| formula | symmetry | system | observed | functional | remark | result |
|---|---|---|---|---|---|---|
| Sr2TlInBr5Cl | P1 | - | - | DFT (LDA) | doubtful: it includes the strain energy of another functional's geometry | formation enthalpy -1.79 eV atom⁻¹ |
| NaS2F2 | C2/m | - | - | DFT (PBEsol) | - | formation enthalpy -1.31 eV atom⁻¹ |
| Li3YSc2S3Te3 | P31m | +1.6% biaxial strain in the (10-10) plane | - | DFT (PBEsol) | - | mean atomic volume 24.6 Å^3/atom |
| K2ZnCdSTe2 | Cm | - | - | DFT (r2SCAN) | - | calculated bandgap 2.02 eV |
| TiNbRh4Al2 | Pmm2 | - | - | hybrid DFT (HSE06) | doubtful: it includes the strain energy of another functional's geometry | formation enthalpy -0.79 eV atom⁻¹ |
| V6IrGe | Pm-3 | - | - | DFT (r2SCAN) | - | calculated bandgap 0.00 eV |
| PdTl2Cl6 | Fm-3m | - | - | DFT (LDA) | doubtful | directional harmonic mean hole mass ⟨1/m_h*⟩⁻¹ 2.009 mₑ |
| Mg2GeO4 (magnesium orthogermanate) | Imma | - | Mg2GeO4 (Fd-3m): volume = 10.01 Å³/atom (diffraction) | MACE-MPA-0 (machine-learned potential) | - | mean atomic volume 10.7 Å^3/atom |
| RbO2Cl | Cmcm | +5.4% shear, axes [001] and [100] | - | CHGNet 0.3.0 (machine-learned potential) | - | E_strain 1.405 meV atom⁻¹; tangential stress 0.345 GPa |
| TaMoS3Te | P3m1 | +2% (0001) biaxial strain, out-of-plane dimension fixed | - | r²SCAN+D3(BJ) | doubtful: two programs disagree under rVV10 | magnetization M 0.13 Bohr magnetons per atom |
| Hf2Nb2VN5 | P3m1 | - | - | DFT (LDA) | - | D(E) averaged from about 0.2 eV below to about 0.2 eV above E_F 0.363 states/eV per atom |
| CaHfTiPt2 | I-4m2 | - | - | PET-OMAD-S (machine-learned potential) | without LO-TO splitting | highest optical phonon frequency at Γ 248 cm⁻¹ |